LDA+SOC predicts that rock-salt NTi has a N(E) within ~0.2 eV of EF of 0.404 states/eV per atom and a mean Fermi velocity ⟨vF⟩ of 7.277 10⁵ m/s. As measured, unstrained Nb3Pt (Pm-3n) has a density of 11.5 g/cm³. r²SCAN gives A15 Nb3Pt in Pm-3n (-1% biaxial strain in the (001) plane) a mass per unit volume of 11.56 g/cm³, an avg. NN distance rNN of 2.642 Å, a smallest first-neighbour distance of platinum of 2.861 Å, a longest Pt bond length in the first coordination shell of 2.896 Å and an out-of-plane strain normal to (001) of 0.608 %. PBEsol gives K2Li8NbO10V in P1, no. 1 a mass per unit volume of 3.120 g/cm³, an avg. NN distance rNN of 1.955 Å, an a-axis lattice constant of 5.634 Å, a unit-cell edge length b of 5.857 Å, a lattice parameter c of 8.199 Å and a V-site bond length averaged over the 5 nearest neighbours of 1.838 Å. PBE predicts that As6Ga7P in R3m, no. 160 (remark: doubtful: the gap is so narrow that the bands may be inverted) has a hole conductivity effective mass (directional harmonic mean) of 0.056 m_0. PBEsol predicts that Sn4SSe2Te in Cm has a Sn-site bond length averaged over the 6 nearest neighbours of 2.994 Å. Measurements on O2Sn (rutile, P42/mnm) find a band gap of 3.7 eV. LDA+U gives O2Sn in P3221, no. 154 a calculated band gap Eg of 1.64 eV. PET-MAD-S 1.6 (machine-learned potential) gives NiPdSi2 in Pmc21, no. 26 (under uniaxial strain of -1.6% in the [100] direction) a cell volume per atom of 13.3 A^3/atom. PBE predicts that Pb3S2Se in P-3m1 has a calculated smallest direct gap of 0.586 eV. PBE gives Ba2O6SnTi in P4mm, no. 99 ((001) plane strained biaxially by -1%) (remark: doubtful) a hole conductivity effective mass (directional harmonic mean) of 1.140 m_0. PBE gives Fe2GaN3 in Imm2, no. 44 a N(E) within ~0.2 eV of EF of 0.570 states/eV per atom. Measurements on BaS2 (C2/c) find a band gap of 2.72 eV (nanostructure, diffuse reflectance). HSE06@PBE gives BaS2 in C2/c (+1% biaxial strain in the (001) plane) a calculated band gap Eg of 2.62 eV. Experiment gives Si2Zr3 (P4/mbm) a formation enthalpy of -92 kcal/mol (tetragonal). LDA gives Si2Zr3 in P4/mbm, no. 127 a heat of formation of -0.96 eV/atom. MACE-MPA-0 (machine-learned potential) predicts that BaO6RuSrTi in P42/mmc, no. 131 has a B0 of 164 GPa. vdW-DF-cx gives Re2FeCu in Pmm2 (-3.6% uniaxial strain along [001], other dimensions held) a calculated band gap Eg of 0.00 eV. rev-vdW-DF2 predicts that CTi in Fm-3m, no. 225 (in the unit cell of VC) has a N(E) within ~0.2 eV of EF of 0.134 states/eV per atom. PBE+D3(BJ) gives AlAs6B3Ga2 in P3m1, no. 156 a N(E) within ~0.4 eV of EF of 0.401 states/eV per atom. PBE predicts that MnN in I-4m2, no. 119 ((001) plane strained biaxially by -1.5%) has a magnetic moment per atom of 0.00 Bohr magnetons per atom. PBE gives Ge3Si3N8 in Cc (+2.4% biaxial strain in the (001) plane) (remark: doubtful) a hole conductivity effective mass (directional harmonic mean) of 1.294 m_0. vdW-DF-cx gives ordered Mg0.2Zn0.8S0.6Se0.4 in R3m, no. 160 (ε_biax = -2.4% in the (0001) plane, all other strains zero) a hole conductivity effective mass (directional harmonic mean) of 0.373 m_0, a strain energy per atom of 11.87 meV/atom and a direction-averaged in-plane stress σip (positive for tension) of -3.804 GPa. PET-OMat-S (machine-learned potential) gives Ge2Ni3PtSi2 in Pm, no. 6 a GH of 55.21 GPa and a modulus of elasticity (Hill average) of 147.0 GPa. Experiment gives unstrained Zn0.5Fe2.5O4 (alloy, spinel, Fd-3m) a saturation moment per atom of 0.829 μB. PBE gives Fe5O8Zn in F-43m, no. 216 (under uniaxial strain of +2.4% in the [110] direction) a magnetic moment per atom of 1.00 Bohr magnetons per atom. Measurements on CoTa2 (I4/mcm) find a volume of 15.49 Å³/atom (diffraction). PBE gives CoTa2 in I4/mcm, no. 140 a cell volume per atom of 15.6 A^3/atom. rev-vdW-DF2 gives fluorite CaF2 (ε_biax = +2.4% in the (001) plane, all other strains zero) a strain energy per atom of 9.577 meV/atom and a direction-averaged in-plane stress σip (positive for tension) of 4.367 GPa. MACE-MPA-0 (machine-learned potential) gives Al2B2W in Imm2, no. 44 a lowest q = 0 optical phonon frequency ν_opt (minus sign if imaginary) of 85.54 cm⁻¹.